Relaxed structures from a DFT study of Ta on Si's site in ZrSiO4 (I41/amd)

They can include metastable forms and reference structures, such as a clean host or a free molecule. Learned potentials proposed many of the starting structures, and made any amorphous part.

A periodic cell (O64Si15TaZr16, charge +1), relaxed in r2SCAN:
96
Lattice="6.6226 -6.6226 5.988 6.6226 6.6226 5.988 -6.6226 -6.6226 5.988" pbc="T T T"
O -1.216 -1.634 2.664
O 1.217 -1.632 2.664
Si 0 -1.651 3.738
Zr 3.401 1.655 3.795
O 3.318 -2.875 4.172
O 3.329 -0.431 4.174
O 0 -2.869 4.81
O -0.001 -0.412 4.799
Zr 0 -4.968 5.24
Si 3.314 -1.654 5.24
O -4.558 -4.969 5.683
O -2.1 -4.967 5.668
O 2.099 -4.968 5.669
O 4.557 -4.966 5.683
O 2.105 1.656 5.734
O 4.554 1.656 5.691
O 2.093 -1.65 6.307
O 4.536 -1.641 6.307
Si -3.317 -4.968 6.742
Si 3.317 -4.968 6.742
Zr 0.001 -1.672 6.723
Zr 6.623 -1.567 6.685
Zr 6.623 4.878 6.685
Si 3.334 1.655 6.774
O 6.619 -6.306 7.004
O 6.626 -3.628 7.007
O 0 -6.184 7.146
O 0 -3.752 7.146
O 6.623 0.452 7.17
O 6.624 2.86 7.172
O -3.332 -6.185 7.815
O 3.334 -6.185 7.815
O -3.335 -3.752 7.816
O 3.333 -3.752 7.816
O 3.345 0.433 7.836
O 3.346 2.876 7.837
Zr -3.314 -8.276 8.235
Zr 3.314 -8.276 8.233
Si 0 -4.968 8.213
Ta 6.622 -4.968 8.234
Zr 3.315 -1.66 8.234
Si 6.623 1.655 8.255
O -1.222 -8.245 8.631
O 1.222 -8.244 8.632
O -1.222 -1.691 8.631
O 1.222 -1.691 8.631
O 5.406 -1.678 8.652
O 7.84 -1.676 8.652
O -1.204 -4.968 9.297
O 1.204 -4.968 9.297
O 5.407 1.654 9.322
O 7.838 1.654 9.323
O 5.283 -4.969 9.464
O 7.962 -4.974 9.462
Si 0 -8.257 9.694
Si 0 -1.679 9.694
Si 6.623 -1.662 9.726
Zr 3.327 1.655 9.744
Zr 9.918 1.655 9.746
Zr 3.222 -4.967 9.783
O 3.305 -9.498 10.16
O 3.296 -7.054 10.162
O 3.296 -2.881 10.161
O 9.949 -2.881 10.161
O 3.306 -0.437 10.16
O 9.942 -0.437 10.161
O 0 -9.485 10.734
O 0.001 -0.45 10.733
O 0 -7.037 10.778
O 0 -2.899 10.778
O 6.624 -2.904 10.783
O 6.622 -0.445 10.8
Zr 0 -11.591 11.112
Si 3.309 -8.277 11.228
Zr 0 -4.967 11.228
Si 3.309 -1.659 11.228
Si 9.937 -1.659 11.228
Zr 6.622 -4.969 11.344
O 2.069 -4.967 11.678
O 4.518 -4.967 11.723
O 2.087 -8.264 12.295
O 4.53 -8.273 12.296
O 2.087 -1.672 12.295
O 4.531 -1.664 12.296
O 8.715 -1.663 12.296
O 11.159 -1.673 12.294
Zr 6.623 -1.641 12.711
Si 3.288 -4.968 12.763
O 6.623 -6.194 13.166
O 6.624 -3.741 13.166
O 3.276 -6.19 13.825
O 3.276 -3.746 13.825
Zr 3.308 -8.282 14.223
Si 6.623 -4.968 14.222
O 5.396 -4.968 15.278
O 7.849 -4.967 15.278

A periodic cell (O64Si15TaZr16, charge -1), relaxed in r2SCAN:
96
Lattice="6.6226 -6.6226 5.988 6.6226 6.6226 5.988 -6.6226 -6.6226 5.988" pbc="T T T"
O 1.206 -1.629 2.628
O -1.218 -1.656 2.708
Si 0.031 -1.68 3.753
Zr 3.313 1.682 3.774
O 3.274 -2.848 4.159
O 3.309 -0.415 4.163
O 0.007 -2.938 4.784
O 0.239 -0.558 4.915
Zr -0.005 -5.001 5.234
Si 3.313 -1.634 5.232
O -4.537 -4.992 5.645
O 2.083 -5.01 5.636
O 4.51 -4.867 5.626
O -2.101 -4.979 5.679
O 2.143 1.635 5.737
O 4.574 1.671 5.665
O 2.129 -1.646 6.335
O 4.553 -1.641 6.272
Si -3.338 -4.957 6.737
Si 3.302 -4.926 6.714
Zr 0.033 -1.708 6.726
Zr 6.633 -1.628 6.671
Zr 6.613 4.922 6.68
Si 3.377 1.663 6.764
O 6.417 -6.276 6.934
O 6.714 -3.661 6.969
O 0.003 -6.205 7.143
O 0.014 -3.781 7.14
O 6.636 0.438 7.147
O 6.614 2.87 7.17
O 3.145 -3.69 7.741
O -3.382 -6.162 7.824
O 3.373 -6.169 7.763
O -3.328 -3.727 7.794
O 3.371 0.442 7.827
O 3.356 2.886 7.83
Zr -3.327 -8.254 8.228
Zr 3.318 -8.262 8.236
Si 0.026 -4.99 8.229
Zr 3.322 -1.657 8.219
Si 6.621 1.643 8.227
Ta 6.399 -4.992 8.29
O 1.216 -8.255 8.602
O -1.232 -8.249 8.629
O -1.225 -1.705 8.62
O 1.221 -1.683 8.631
O 5.413 -1.658 8.615
O 7.852 -1.68 8.668
O -1.213 -4.973 9.28
O 1.241 -4.994 9.295
O 5.408 1.63 9.307
O 7.836 1.629 9.299
O 7.851 -4.766 9.514
Si 0.004 -8.254 9.676
O 5.405 -5.675 9.748
Zr 3.457 -4.937 9.672
Si -0.004 -1.679 9.686
Si 6.609 -1.693 9.713
Zr 3.325 1.656 9.738
Zr 9.916 1.674 9.726
O 3.223 -7.072 10.123
O 3.34 -2.854 10.128
O 9.964 -2.859 10.146
O 3.311 -0.428 10.149
O 9.963 -0.424 10.148
O 3.301 -9.507 10.166
O 0.015 -9.486 10.706
O -0.003 -0.444 10.708
O 0.008 -7.051 10.767
O -0.003 -2.887 10.776
O 6.523 -2.908 10.792
O 6.611 -0.468 10.785
Zr -0.002 -11.579 11.156
Si 3.31 -8.26 11.208
Zr 0.05 -4.974 11.196
Si 3.31 -1.65 11.21
Si 9.938 -1.646 11.217
Zr 6.658 -5.041 11.336
O 2.082 -4.931 11.673
O 4.549 -4.824 11.76
O 2.108 -8.254 12.3
O 4.551 -8.243 12.256
O 2.08 -1.656 12.268
O 8.705 -1.656 12.267
O 11.146 -1.683 12.297
O 4.509 -1.632 12.305
Si 3.29 -4.921 12.742
Zr 6.611 -1.667 12.695
O 6.622 -6.212 13.19
O 6.662 -3.745 13.175
O 3.306 -6.163 13.797
O 3.245 -3.719 13.838
Zr 3.311 -8.262 14.203
Si 6.63 -4.97 14.228
O 7.857 -4.978 15.28
O 5.395 -4.948 15.273

A periodic cell (O64Si15TaZr16, charge -3), relaxed in r2SCAN with forces of up to 0.20 eV/Å left:
96
Lattice="6.6226 -6.6226 5.988 6.6226 6.6226 5.988 -6.6226 -6.6226 5.988" pbc="T T T"
O -1.209 -1.618 2.661
O 1.226 -1.581 2.7
Zr 3.295 1.685 3.518
Si -0.01 -1.652 3.752
O 1.34 1.227 3.875
O 3.381 -0.446 4.125
O 3.307 -2.887 4.184
O -0.012 -2.914 4.781
O -0.114 -0.524 4.909
Si 3.307 -1.629 5.212
Zr -0.092 -4.984 5.258
O -2.174 -5.025 5.631
O 4.506 -4.988 5.633
O -4.548 -4.894 5.559
O 2.069 -4.982 5.675
O 4.511 1.677 5.691
O 1.936 1.798 6.06
O 2.082 -1.621 6.283
O 4.52 -1.611 6.29
Si 3.309 -4.968 6.725
Zr -0.029 -1.681 6.729
Zr 6.605 -1.572 6.661
Zr 6.632 5.029 6.705
Si -3.48 -4.978 6.833
Si 3.323 1.693 6.788
O 6.718 -6.201 6.986
O 6.509 -3.567 6.967
O 0.025 -3.767 7.136
O 0.006 -6.198 7.157
O 6.601 0.476 7.16
O 6.628 2.916 7.186
O -3.007 -6.322 7.707
O -2.828 -3.691 7.673
O 3.344 -6.193 7.784
O 3.356 -3.732 7.771
O 3.37 0.441 7.845
O 3.453 2.901 7.883
Zr -3.281 -8.277 8.234
Zr 3.338 -8.274 8.23
Si 0.05 -4.973 8.234
Ta 7.181 -4.783 8.244
Zr 3.31 -1.64 8.218
Si 6.615 1.69 8.236
O -1.193 -8.268 8.618
O 1.243 -8.253 8.622
O -1.219 -1.678 8.641
O 1.222 -1.687 8.628
O 7.8 -1.653 8.629
O 5.372 -1.626 8.661
O -1.136 -4.964 9.332
O 1.286 -4.958 9.27
O 5.411 1.645 9.32
O 7.822 1.649 9.315
O 5.448 -5.035 9.429
Si 0.019 -8.246 9.68
Zr 3.447 -4.966 9.727
Si 0.002 -1.667 9.693
Si 6.599 -1.658 9.715
Zr 9.891 1.635 9.741
Zr 3.322 1.66 9.76
O 3.287 -7.056 10.142
O 3.303 -2.876 10.131
O 9.93 -2.885 10.137
O 3.338 -9.473 10.157
O 3.282 -0.454 10.152
O 9.919 -0.45 10.157
O 0.001 -9.47 10.708
O -0.002 -0.427 10.711
O 0.022 -7.033 10.765
O 0.014 -2.859 10.791
O 6.657 -2.895 10.76
O 6.616 -0.45 10.799
Zr -0.034 -11.576 11.167
Si 3.313 -8.259 11.221
Zr -0.032 -4.93 11.21
Si 3.32 -1.675 11.216
Si 9.933 -1.677 11.213
Zr 6.589 -5.017 11.314
O 2.038 -4.966 11.67
O 4.47 -4.996 11.718
O 4.566 -1.747 12.242
O 2.084 -8.301 12.279
O 4.52 -8.205 12.29
O 2.119 -1.663 12.3
O 8.72 -1.683 12.291
O 11.155 -1.657 12.276
Zr 6.627 -1.67 12.7
Si 3.237 -4.99 12.753
O 6.542 -6.219 13.208
O 6.482 -3.72 13.19
O 3.236 -6.21 13.82
O 3.263 -3.767 13.821
Zr 3.296 -8.361 14.206
Si 6.585 -4.96 14.219
O 7.828 -4.94 15.248
O 5.368 -4.973 15.294

A periodic cell (O64Si15TaZr16, charge -3, atomic moments summing to 1.5 μB), relaxed in r2SCAN with forces of up to 0.19 eV/Å left:
96
Lattice="6.6226 -6.6226 5.988 6.6226 6.6226 5.988 -6.6226 -6.6226 5.988" pbc="T T T"
O -1.222 -1.552 2.68
O 1.216 -1.638 2.663
Si 0.007 -1.636 3.741
Zr 3.165 1.66 3.735
O 3.327 -0.428 4.147
O 3.299 -2.847 4.161
O -0.003 -2.887 4.782
O 0.05 -0.472 4.865
Si 3.304 -1.633 5.226
Zr 0.099 -4.972 5.256
O 4.543 -4.949 5.506
O -4.504 -4.969 5.63
O 2.18 -4.971 5.646
O -2.069 -4.972 5.672
O 2.169 1.649 5.723
O 4.597 1.661 5.686
O 4.514 -1.662 6.3
O 2.079 -1.575 6.278
Si -3.31 -4.966 6.724
Zr 0.012 -1.659 6.718
Zr 6.635 -1.653 6.678
Zr 6.63 4.966 6.676
Si 3.528 -4.959 6.823
Si 3.395 1.655 6.763
O 6.619 -6.285 6.962
O 6.652 -3.641 6.972
O -0.017 -6.186 7.145
O -0.017 -3.753 7.142
O 6.64 0.441 7.169
O 6.638 2.876 7.177
O 2.963 -6.287 7.689
O 2.935 -3.646 7.689
O -3.356 -6.196 7.775
O -3.344 -3.731 7.769
O 3.376 0.434 7.831
O 3.37 2.874 7.834
Zr -3.334 -8.281 8.224
Zr 3.286 -8.257 8.213
Si -0.071 -4.968 8.226
Ta 6.027 -4.967 8.215
Zr 3.292 -1.68 8.214
Si 6.629 1.655 8.236
O -1.235 -8.259 8.621
O 1.206 -8.244 8.626
O -1.231 -1.683 8.616
O 1.213 -1.683 8.635
O 5.406 -1.747 8.654
O 7.846 -1.664 8.661
O -1.298 -4.968 9.268
O 1.115 -4.969 9.328
O 7.823 1.646 9.333
O 5.416 1.654 9.309
O 7.803 -4.955 9.427
Zr 3.257 -4.967 9.494
Si -0.012 -8.25 9.682
Si -0.013 -1.68 9.683
Si 6.626 -1.676 9.725
Zr 3.351 1.651 9.749
Zr 9.916 1.658 9.753
O 5.225 -5.074 9.949
O 3.276 -7.053 10.107
O 3.319 -2.894 10.114
O 9.95 -2.877 10.133
O 9.939 -0.457 10.149
O 3.326 -9.491 10.159
O 3.328 -0.452 10.155
O 0.013 -9.485 10.701
O -0.002 -0.444 10.699
O -0.016 -7.045 10.769
O -0.015 -2.887 10.77
O 6.623 -2.86 10.83
O 6.614 -0.435 10.777
Zr 0.028 -11.586 11.168
Si 3.319 -8.244 11.198
Zr 0.03 -4.966 11.22
Si 3.323 -1.694 11.2
Si 9.927 -1.673 11.213
Zr 6.671 -4.971 11.344
O 2.173 -4.964 11.643
O 4.774 -4.907 12.221
O 2.11 -8.245 12.273
O 4.539 -8.227 12.271
O 2.101 -1.69 12.261
O 4.53 -1.694 12.286
O 8.691 -1.733 12.252
O 11.133 -1.657 12.293
Zr 6.628 -1.659 12.702
Si 3.317 -4.953 12.792
O 6.783 -6.223 13.214
O 6.815 -3.705 13.216
O 3.192 -6.195 13.85
O 3.154 -3.728 13.865
Zr 3.294 -8.268 14.21
Si 6.673 -4.963 14.22
O 5.421 -4.953 15.233
O 7.883 -4.974 15.308

A periodic cell (O64Si15TaZr16, charge -2, atomic moments summing to 0.7 μB), relaxed in r2SCAN with forces of up to 0.16 eV/Å left:
96
Lattice="6.6226 -6.6226 5.988 6.6226 6.6226 5.988 -6.6226 -6.6226 5.988" pbc="T T T"
O 1.196 -1.595 2.62
O -1.22 -1.741 2.695
Si 0.023 -1.649 3.757
Zr 3.318 1.682 3.787
O 3.264 -2.843 4.151
O 3.312 -0.417 4.17
O -0.009 -2.925 4.78
O 0.364 -0.584 4.95
Zr -0.017 -4.971 5.24
Si 3.317 -1.638 5.237
O 2.07 -4.988 5.622
O 4.488 -4.873 5.598
O -4.564 -4.986 5.667
O -2.12 -4.976 5.684
O 2.153 1.642 5.729
O 4.577 1.672 5.666
O 4.565 -1.637 6.268
O 2.156 -1.682 6.363
Si -3.351 -4.954 6.745
Si 3.291 -4.941 6.697
Zr 0.049 -1.686 6.725
Zr 6.636 -1.62 6.678
Zr 6.606 4.93 6.688
Si 3.377 1.656 6.761
O 6.339 -6.281 6.937
O 6.6 -3.648 6.986
O 0.011 -6.187 7.15
O 0.014 -3.766 7.142
O 6.592 0.433 7.165
O 6.59 2.877 7.167
O 3.344 -6.202 7.716
O 3.199 -3.704 7.729
O -3.386 -6.161 7.829
O -3.334 -3.722 7.796
O 3.374 0.434 7.827
O 3.343 2.875 7.834
Zr -3.327 -8.253 8.226
Zr 3.318 -8.268 8.236
Si 0.045 -4.973 8.24
Zr 3.334 -1.67 8.229
Si 6.601 1.655 8.224
Ta 6.363 -4.99 8.329
O 1.211 -8.266 8.602
O -1.24 -8.242 8.644
O -1.226 -1.708 8.632
O 1.228 -1.68 8.636
O 5.421 -1.638 8.637
O 7.858 -1.655 8.664
O -1.214 -4.966 9.273
O 1.257 -4.963 9.303
O 5.395 1.647 9.313
O 7.832 1.65 9.279
O 7.857 -4.779 9.504
Zr 3.645 -4.949 9.61
Si 0.005 -8.255 9.68
O 5.47 -5.995 9.707
Si 0.001 -1.675 9.688
Si 6.628 -1.651 9.725
Zr 3.309 1.655 9.738
Zr 9.912 1.678 9.712
O 3.199 -7.084 10.105
O 3.349 -2.853 10.124
O 9.952 -2.854 10.14
O 3.285 -9.518 10.176
O 3.301 -0.423 10.158
O 9.958 -0.421 10.151
O 0.028 -9.487 10.711
O 0.007 -0.435 10.705
O 0.012 -7.052 10.77
O -0.002 -2.875 10.782
O 6.611 -0.409 10.777
O 6.617 -2.813 10.854
Zr -0.027 -11.58 11.17
Si 3.306 -8.257 11.201
Zr 0.071 -4.966 11.189
Si 3.313 -1.656 11.209
Si 9.935 -1.646 11.217
Zr 6.643 -5.011 11.26
O 4.516 -4.846 11.692
O 2.014 -4.954 11.768
O 4.553 -8.236 12.245
O 2.11 -8.254 12.304
O 2.083 -1.664 12.27
O 11.146 -1.706 12.286
O 4.51 -1.621 12.306
O 8.715 -1.645 12.278
Si 3.291 -4.928 12.723
Zr 6.622 -1.653 12.7
O 6.574 -6.224 13.204
O 6.635 -3.738 13.175
O 3.342 -6.161 13.797
O 3.288 -3.72 13.822
Zr 3.321 -8.258 14.2
Si 6.617 -4.971 14.216
O 7.847 -4.981 15.275
O 5.395 -4.936 15.284

A periodic cell (O64Si15TaZr16, atomic moments summing to 0.7 μB), relaxed in r2SCAN with forces of up to 0.11 eV/Å left:
96
Lattice="6.6226 -6.6226 5.988 6.6226 6.6226 5.988 -6.6226 -6.6226 5.988" pbc="T T T"
O -1.204 -1.616 2.643
O 1.228 -1.635 2.682
Si -0.003 -1.649 3.737
Zr 3.352 1.641 3.802
O 3.324 -2.889 4.18
O 3.35 -0.447 4.165
O -0.007 -2.881 4.798
O -0.065 -0.446 4.832
Zr 0.001 -4.972 5.239
Si 3.312 -1.66 5.237
O 4.525 -5.036 5.645
O -4.524 -4.908 5.643
O -2.09 -4.964 5.678
O 2.09 -4.979 5.679
O 4.553 1.65 5.687
O 2.11 1.67 5.763
O 2.084 -1.647 6.295
O 4.523 -1.623 6.311
Si -3.322 -4.968 6.739
Si 3.322 -4.976 6.74
Zr -0.01 -1.676 6.718
Zr 6.612 -1.619 6.674
Zr 6.633 4.922 6.674
Si 3.347 1.658 6.783
O 6.825 -6.28 6.914
O 6.422 -3.662 6.913
O 0.002 -6.185 7.145
O -0.001 -3.757 7.145
O 6.618 0.438 7.169
O 6.628 2.865 7.169
O -3.336 -6.199 7.794
O 3.356 -6.176 7.834
O -3.356 -3.768 7.833
O 3.335 -3.744 7.795
O 3.35 0.434 7.843
O 3.37 2.884 7.839
Zr -3.312 -8.281 8.233
Zr 3.327 -8.267 8.231
Si 0 -4.971 8.22
Ta 6.622 -4.971 8.233
Zr 3.313 -1.661 8.232
Si 6.623 1.651 8.244
O -1.216 -8.243 8.62
O 1.233 -8.224 8.625
O -1.233 -1.718 8.625
O 1.217 -1.699 8.621
O 7.827 -1.704 8.63
O 5.395 -1.685 8.67
O -1.213 -4.976 9.294
O 1.213 -4.967 9.295
O 5.409 1.653 9.319
O 7.837 1.651 9.319
O 7.932 -5.175 9.55
O 5.313 -4.765 9.552
Si 0.007 -8.247 9.681
Si -0.006 -1.695 9.681
Si 6.627 -1.67 9.725
Zr 9.918 1.64 9.748
Zr 3.328 1.661 9.746
Zr 3.271 -4.961 9.789
O 3.325 -9.485 10.143
O 9.921 -0.457 10.144
O 3.314 -7.052 10.169
O 3.273 -2.872 10.153
O 9.932 -2.892 10.168
O 3.299 -0.432 10.169
O 0.019 -9.484 10.7
O -0.018 -0.459 10.7
O -0.002 -7.041 10.777
O 0.002 -2.901 10.777
O 6.689 -2.872 10.821
O 6.63 -0.438 10.785
Zr 0 -11.594 11.122
Si 3.309 -8.28 11.226
Zr -0.001 -4.972 11.226
Si 3.311 -1.661 11.226
Si 9.938 -1.664 11.226
Zr 6.623 -4.97 11.327
O 2.07 -4.969 11.675
O 4.513 -4.992 11.753
O 2.08 -8.285 12.283
O 4.514 -8.297 12.309
O 2.1 -1.698 12.3
O 4.54 -1.673 12.283
O 11.166 -1.659 12.283
O 8.732 -1.647 12.309
Zr 6.635 -1.643 12.704
Si 3.276 -4.979 12.771
O 6.621 -6.203 13.171
O 6.625 -3.739 13.172
O 3.252 -6.205 13.827
O 3.272 -3.755 13.832
Zr 3.296 -8.299 14.221
Si 6.623 -4.971 14.221
O 5.39 -4.974 15.268
O 7.856 -4.969 15.268

A periodic cell (O64Si15TaZr16, charge -5), relaxed in r2SCAN with forces of up to 0.23 eV/Å left:
96
Lattice="6.6226 -6.6226 5.988 6.6226 6.6226 5.988 -6.6226 -6.6226 5.988" pbc="T T T"
O -1.224 -1.601 2.673
O 1.206 -1.6 2.707
Zr 3.468 1.63 3.618
Si -0.024 -1.639 3.758
O 1.394 1.307 3.779
O 3.352 -0.489 4.131
O 3.283 -2.925 4.193
O -0.026 -2.894 4.789
O -0.124 -0.501 4.897
Zr -0.096 -4.959 5.249
Si 3.261 -1.673 5.211
O -4.539 -5.091 5.471
O 4.497 -5.034 5.615
O -2.188 -4.902 5.622
O 2.051 -4.966 5.693
O 4.529 1.65 5.717
O 1.936 1.744 6.044
O 2.042 -1.626 6.29
O 4.475 -1.599 6.283
Zr 6.553 -1.611 6.61
Si 3.314 -4.962 6.71
O 6.372 -3.585 6.826
Zr -0.087 -1.67 6.758
Si 3.32 1.684 6.791
Zr 6.633 5.181 6.754
Si -3.529 -4.777 6.871
O -0.021 -6.167 7.123
O 6.849 -6.081 7.079
O 0.115 -3.746 7.159
O 6.631 0.465 7.197
O 6.625 2.94 7.189
O -3.219 -6.305 7.685
O 3.369 -3.713 7.745
O 3.36 -6.178 7.785
O 3.369 0.437 7.846
O -2.38 -3.988 7.912
O 3.437 2.911 7.86
Zr 3.32 -8.265 8.224
Zr -3.319 -8.243 8.215
Si 0.092 -4.97 8.24
Ta 7.571 -4.32 8.206
Zr 3.275 -1.641 8.216
Si 6.614 1.712 8.238
O -1.219 -8.211 8.6
O 1.221 -8.158 8.608
O 7.723 -2.02 8.636
O -1.24 -1.696 8.626
O 5.34 -1.602 8.65
O 1.202 -1.632 8.662
O 1.359 -4.943 9.247
O 5.4 1.661 9.314
O 7.808 1.694 9.33
O -0.997 -5.146 9.429
O 5.48 -4.871 9.419
Si -0.005 -8.21 9.66
Zr 3.529 -4.956 9.715
Si -0.049 -1.671 9.705
Si 6.537 -1.718 9.722
Zr 9.897 1.57 9.714
Zr 3.297 1.655 9.769
O 3.205 -9.455 10.124
O 3.354 -7.044 10.128
O 3.301 -2.878 10.134
O 3.305 -0.469 10.133
O 9.997 -2.921 10.234
O 9.824 -0.413 10.244
O 0.01 -9.477 10.622
O 6.645 -0.451 10.739
O -0.014 -7.046 10.792
O -0.008 -2.874 10.782
O -0.063 -0.436 10.753
O 6.582 -2.863 10.862
Zr -0.014 -11.577 11.185
Si 3.253 -8.249 11.207
Zr 6.608 -5.012 11.247
Si 3.297 -1.67 11.212
Si 9.939 -1.656 11.227
Zr 0.047 -4.923 11.251
O 2.078 -4.97 11.67
O 4.501 -5.016 11.718
O 1.997 -8.119 12.206
O 4.539 -1.696 12.243
O 4.475 -8.372 12.252
O 2.077 -1.689 12.273
O 8.72 -1.713 12.317
O 11.16 -1.604 12.309
Zr 6.614 -1.655 12.702
Si 3.267 -5.017 12.773
O 6.514 -6.21 13.18
O 6.492 -3.699 13.201
O 3.23 -6.216 13.846
O 3.29 -3.749 13.793
Zr 3.181 -8.837 14.105
Si 6.572 -4.96 14.204
O 7.831 -4.962 15.202
O 5.372 -4.984 15.29

A periodic cell (O64Si15TaZr16, charge -4, atomic moments summing to 0.7 μB), relaxed in r2SCAN with forces of up to 0.19 eV/Å left:
96
Lattice="6.6226 -6.6226 5.988 6.6226 6.6226 5.988 -6.6226 -6.6226 5.988" pbc="T T T"
O -1.224 -1.597 2.668
O 1.205 -1.605 2.708
Zr 3.465 1.641 3.658
Si -0.028 -1.642 3.76
O 1.387 1.249 3.772
O 3.362 -0.483 4.129
O 3.28 -2.915 4.179
O -0.028 -2.897 4.79
O -0.142 -0.506 4.901
Zr -0.07 -4.96 5.248
Si 3.258 -1.669 5.208
O -4.525 -5.08 5.466
O 4.505 -5.04 5.614
O -2.176 -4.914 5.626
O 2.064 -4.972 5.688
O 4.536 1.652 5.707
O 1.96 1.759 6.005
O 2.038 -1.625 6.286
O 4.469 -1.598 6.282
Zr 6.536 -1.599 6.613
Si 3.323 -4.963 6.713
Si -3.48 -4.788 6.826
O 6.371 -3.579 6.843
Zr -0.085 -1.673 6.757
Si 3.328 1.69 6.785
Zr 6.629 5.155 6.752
O -0.012 -6.17 7.124
O 6.861 -6.075 7.087
O 0.114 -3.748 7.16
O 6.644 0.468 7.196
O 6.627 2.942 7.186
O -3.304 -6.241 7.724
O 3.372 -3.712 7.748
O 3.364 -6.174 7.794
O 3.365 0.442 7.838
O -2.391 -3.964 7.908
O 3.441 2.916 7.854
Zr 3.316 -8.261 8.226
Zr -3.326 -8.249 8.221
Si 0.096 -4.972 8.24
Ta 7.503 -4.402 8.21
Zr 3.268 -1.64 8.215
Si 6.62 1.714 8.238
O -1.227 -8.2 8.6
O 1.216 -8.17 8.609
O 7.712 -2.076 8.637
O -1.257 -1.682 8.637
O 5.341 -1.593 8.648
O 1.191 -1.633 8.66
O 1.355 -4.94 9.258
O 5.407 1.66 9.315
O 7.816 1.697 9.327
O -1.008 -5.141 9.42
O 5.496 -4.869 9.407
Si -0.01 -8.209 9.661
Zr 3.523 -4.951 9.715
Si -0.055 -1.66 9.709
Si 6.534 -1.716 9.723
Zr 9.902 1.569 9.712
Zr 3.304 1.656 9.751
O 3.223 -9.456 10.124
O 3.332 -7.04 10.146
O 3.305 -2.875 10.14
O 3.298 -0.465 10.127
O 9.995 -2.923 10.237
O 9.822 -0.434 10.208
O -0.01 -9.475 10.629
O 6.658 -0.452 10.735
O 0.002 -7.044 10.793
O -0.013 -2.863 10.789
O -0.054 -0.428 10.763
O 6.567 -2.869 10.857
Zr -0.013 -11.567 11.175
Si 3.253 -8.255 11.212
Zr 0.057 -4.921 11.244
Si 3.293 -1.661 11.213
Si 9.936 -1.652 11.228
Zr 6.612 -5.018 11.255
O 2.086 -4.962 11.666
O 4.508 -5.011 11.711
O 2.001 -8.202 12.234
O 4.47 -8.375 12.266
O 2.077 -1.68 12.282
O 4.527 -1.657 12.259
O 8.719 -1.703 12.315
O 11.16 -1.595 12.304
Zr 6.615 -1.654 12.702
Si 3.276 -5.015 12.769
O 6.53 -6.207 13.177
O 6.5 -3.7 13.196
O 3.234 -6.221 13.834
O 3.297 -3.747 13.794
Zr 3.194 -8.829 14.121
Si 6.577 -4.957 14.203
O 7.833 -4.952 15.206
O 5.375 -4.986 15.288

A periodic cell (O64Si15TaZr16, charge -2, atomic moments summing to 0.7 μB), relaxed in r2SCAN with forces of up to 0.39 eV/Å left:
96
Lattice="6.6226 -6.6226 5.988 6.6226 6.6226 5.988 -6.6226 -6.6226 5.988" pbc="T T T"
O 1.142 -0.252 1.906
O -1.197 -1.655 2.686
O 1.302 -2.322 2.937
Si 0.029 -1.787 3.749
Zr 3.324 1.674 3.778
O 3.468 -2.898 4.207
O 3.208 -0.44 4.166
O 0.104 -0.501 4.765
O -0.194 -2.913 4.911
Zr -0.01 -4.989 5.239
Si 3.31 -1.664 5.228
O -2.097 -4.954 5.635
O 4.51 -4.998 5.645
O -4.533 -5.01 5.707
O 2.07 -4.93 5.661
O 4.525 1.636 5.672
O 2.092 1.673 5.738
O 2.088 -1.726 6.3
O 4.515 -1.576 6.309
Si -3.278 -4.953 6.747
Si 3.298 -4.971 6.719
Zr -0.014 -1.672 6.724
Zr 6.613 -1.652 6.691
Zr 6.629 5.114 6.707
Si 3.327 1.658 6.765
O 6.613 -3.702 7.013
O 0.001 -6.176 7.147
O 6.557 2.866 7.12
O -0.006 -3.744 7.191
O 6.636 0.433 7.161
O 3.276 -6.191 7.788
O -3.094 -6.136 7.829
O 3.347 -3.753 7.788
O -3.303 -3.708 7.786
O 3.327 0.431 7.824
O 3.343 2.879 7.83
Ta 6.651 -5.341 8
Zr 3.314 -8.275 8.223
Zr -3.512 -8.205 8.23
Si 0.003 -4.971 8.242
Zr 3.314 -1.665 8.218
Si 6.615 1.672 8.214
O -1.268 -8.22 8.614
O 1.199 -8.246 8.627
O 1.223 -1.651 8.643
O 5.397 -1.666 8.637
O -1.221 -1.617 8.642
O 7.842 -1.677 8.659
O 1.238 -4.974 9.289
O -1.193 -4.943 9.328
O 5.395 1.647 9.295
O 7.82 1.606 9.312
O 5.337 -5.106 9.365
O 7.936 -4.838 9.429
Si -0.047 -8.209 9.676
Zr 3.304 -4.976 9.749
Si 6.611 -1.68 9.714
Si 0 -1.645 9.716
Zr 3.312 1.644 9.739
Zr 9.921 1.69 9.708
O 3.287 -7.071 10.142
O 3.353 -2.886 10.11
O 3.293 -0.451 10.149
O 3.292 -9.506 10.167
O 9.97 -2.849 10.158
O 9.908 -0.416 10.153
O -0.026 -9.425 10.734
O -0.014 -2.883 10.746
O -0.011 -7.008 10.771
O 6.571 -2.89 10.792
O 6.603 -0.456 10.786
O 0.017 -0.426 10.785
Zr -0.027 -11.525 11.15
Si 3.299 -8.275 11.224
Zr 6.651 -4.984 11.187
Zr 0.001 -4.926 11.243
Si 3.323 -1.689 11.204
Si 9.916 -1.633 11.23
O 4.539 -4.975 11.677
O 2.102 -4.942 11.653
O 2.098 -1.797 12.239
O 2.08 -8.264 12.288
O 4.511 -8.225 12.301
O 8.683 -1.671 12.281
O 4.527 -1.645 12.268
O 11.115 -1.62 12.316
Si 3.317 -4.942 12.735
Zr 6.574 -1.662 12.72
O 6.642 -6.2 13.104
O 6.615 -3.748 13.133
O 3.27 -6.176 13.789
O 3.337 -3.734 13.809
Zr 3.298 -8.259 14.223
Si 6.625 -4.982 14.179
O 5.385 -5.022 15.221
O 7.862 -4.976 15.234
